Simulation summary

Al₂RuBiO₆ (space group R3), at 5 gigapascals
functional: PET-OMat-S (machine-learned potential)
volume: 10.5 Å³/atom

Cd₄SeTe₃ (space group R3m)
functional: PBEsol
E_form: -0.41 eV atom⁻¹

scandium tantalate (ScTaO₄) (space group Cmmm)
functional: PBEsol
calculated energy gap: 2.54 eV

SnCdO₂ (space group P4mm)
functional: PBEsol
remark: doubtful: the cell is unstable against strain in DFT
elastic modulus C11: 46.47 GPa
elastic modulus C12: 57.16 GPa
elastic modulus C13: 12.19 GPa
elastic modulus C33: 27.52 GPa
elastic modulus C44: -25.24 GPa

Al₆PAs₅ (space group P3m1)
functional: PET-OMat-S (machine-learned potential)
compression modulus: 70 GPa

stishovite (silicon dioxide), +1.2% strain applied along the [110] axis
functional: PBE
cell length a: 4.262 Å
cell parameter along the c axis: 2.685 Å
D_calc: 4.093 g/cm³
average nearest-neighbor distance: 1.774 Å
min. O–1NN distance: 1.770 Å
longest center-to-vertex distance in the O coordination polyhedron: 1.865 Å
lab value: unstrained SiO2 (P42/mnm): a = 4.179, c = 2.665 Å (powder); unstrained SiO2 (stishovite, P42/mnm): density 4.289 g/cm³

cobalt ditelluride (CoTe₂), two-dimensional (2D) nanosheet, +2% equibiaxial in-plane strain
functional: PET-OMAD-S (machine-learned potential)
E_strained − E_unstrained: 4.106 meV atom⁻¹
average in-plane stress (tensile positive): 0.793 N/m

2H-tungsten diselenide, under biaxial strain of +1.2% in the (0001) plane
functional: PBE+D3(BJ)
E_strained − E_unstrained: 3.832 meV atom⁻¹
mean in-plane stress (negative in compression): 2.693 GPa

Ni₆SiTe₂ (space group I4mm)
functional: PBE
remark: doubtful: it includes the strain energy of another functional's geometry
E_form: -0.21 eV atom⁻¹

PbSnSSe (space group P4/mmm), +2% uniaxial strain along [110], other dimensions held
functional: PET-OMat-S (machine-learned potential)
E_strained − E_unstrained: 3.651 meV atom⁻¹
uniaxial stress σ (positive in tension): 2.064 GPa

Sc₃La₄LuSi₄ (space group C2/m)
functional: PBEsol
cell length a: 6.097 Å
b lattice parameter: 15.95 Å
cell parameter along the c axis: 6.099 Å
D_calc: 5.477 g/cm³
average nearest-neighbor distance: 2.968 Å
angle between the a and c axes of the conventional cell: 90.61 degrees

Ga₂In₆Te₇S (space group Amm2), -2% strain applied along the [100] axis
functional: PET-OMat-S (machine-learned potential)
E_strained − E_unstrained: 1.856 meV atom⁻¹
uniaxial stress σ (positive in tension): -0.952 GPa

Sb2RuCoO6 (space group P4mm), at 1 GPa
functional: rev-vdW-DF2
volume change: -3.234 %

NiCo₃Si₈ (space group C2/m), under biaxial strain of +3% in the (100) plane
functional: PET-OMat-S (machine-learned potential)
E_strained − E_unstrained: 18.11 meV atom⁻¹
mean in-plane stress (negative in compression): 7.665 GPa

MgTe (space group F-43m)
functional: MACE-MPA-0 (machine-learned potential)
longitudinal wave velocity of the polycrystalline aggregate: 3.736 km/s
transverse sound velocity vt of the polycrystalline aggregate: 1.772 km/s
Debye characteristic temperature from elastic data: 183.0 K

TaZrC₂ (space group P4/mmm), under biaxial strain of -0.8% in the (001) plane
functional: PBEsol
volume: 11.6 Å³/atom

Ga6AlN7 (space group C2/m)
functional: PBE
Debye characteristic temperature from elastic data: 723.6 K

Ga₆SbBi₅ (space group Pmm2)
functional: r2SCAN
longest center-to-vertex distance in the Bi coordination polyhedron: 2.755 Å

AgCsP₂S₆ (space group Imm2)
functional: PET-OMat-S+D3(BJ) (machine-learned potential)
remark: doubtful: it relaxed to a cell whose proportions differ from the given one's by over 8%
E_form: -0.47 eV atom⁻¹

AuCu3OS (space group R3m)
functional: PBE
E_form: -0.22 eV atom⁻¹

Mn₄Ta₃C₇ (space group Cmcm)
functional: PBE
E_form: 0.20 eV atom⁻¹

PbCd5SeTe5 (space group P3m1)
functional: PBE
E_form: -0.43 eV atom⁻¹

bismuth(III) telluride (Bi₂Te₃), two-dimensional (2D) nanosheet
functional: PBE
ionization potential (IP): 5.44 eV

TiWMo2Se6Te2 (space group Cm), -1% biaxial strain in the (100) plane
functional: PBE+D3(BJ)
cell length a: 26.64 Å
b lattice parameter: 3.303 Å
cell parameter along the c axis: 5.792 Å
D_calc: 7.692 g/cm³
average nearest-neighbor distance: 2.554 Å
min. W–1NN distance: 2.524 Å